DFT results

formula & symmetry & case & theory & result & observed \\
\hline
Cu3SbSe3 & Pnma & on the r2SCAN structure & HSE06 & computed band gap 1.32 eV & band gap 0.95 eV (powder, 295 K, optical absorption edge) \\
Ni$_{2}$MnIn & Fm$\bar{3}$m & - & revTPSS & spin moment of Ni 0.39 μB; spin moment of Mn 3.52 μB & ordered moment 0.2 μB (for Ni, 50 K, neutron powder diffraction), ordered moment 3.7 μB (for Mn, 15 K, XMCD) \\
L12 ZrRh$_{3}$ & Pm$\bar{3}$m & - & B3LYP & isotropic shear modulus 115 GPa; isotropic Young's modulus 292 GPa; isotropic Poisson's ratio 0.269; elastic constant C11 331 GPa; elastic constant C12 152 GPa; elastic constant C13 152 GPa & - \\
delafossite copper indium oxide & - & - & revTPSS & formation energy -1.08 eV/atom & - \\
tetragonal tricadmium diphosphide & - & - & HSE06 & volume 23.9 Å³/atom & Cd3P2 (Pn-3m): volume 22.25 Å³/atom (diffraction) \\
CdSb-type zinc monoantimonide & - & - & r²SCAN0 & volume 24.3 Å³/atom & volume 24.41 Å³/atom (diffraction) \\
Ba$_{4}$Ga$_{4}$SnSe$_{12}$ & P$\bar{4}$2$_{1}$c & - & optB88-vdW & formation energy -1.23 eV/atom & - \\
double perovskite Cs2TlAgBr6 & - & - & vdW-DF-cx & formation energy -1.06 eV/atom & - \\
plumbous fluoride & Fm$\bar{3}$m & - & r²SCAN+rVV10, corrected for spin-orbit coupling & computed least direct gap 4.62 eV & band gap 5.84 eV (298 K, reflectance) \\
K$_{3}$NaSn$_{3}$Se$_{8}$ & P4/nbm & geometry optimized at the r²SCAN+rVV10 level & G0W0 from HSE06 & computed least direct gap 3.15 eV & - \\
6H-perovskite Ba$_{3}$ZnSb$_{2}$O$_{9}$ & - & - & r²SCAN & static dielectric constant 19.5 & static permittivity 13 (ceramic, at 7.7 GHz) \\
EuOs4Sb12 & Im-3 & - & revPBE+D3 & net magnetic moment 0.36 μB/atom & saturation moment per atom 0.353 μB (filled skutterudite, single crystal, printed per Eu) \\